Simulation summary

According to PBEsol, L21 YAg2In has a density of 8.564 g/cm³, a mean distance to the nearest neighbour of 2.978 Å, a lattice constant a of 6.878 Å and a mean distance from the Y site to its 8 nearest neighbours of 2.978 Å. Measurements on YAg2In (Fm-3m) find a = 6.914 Å (diffraction).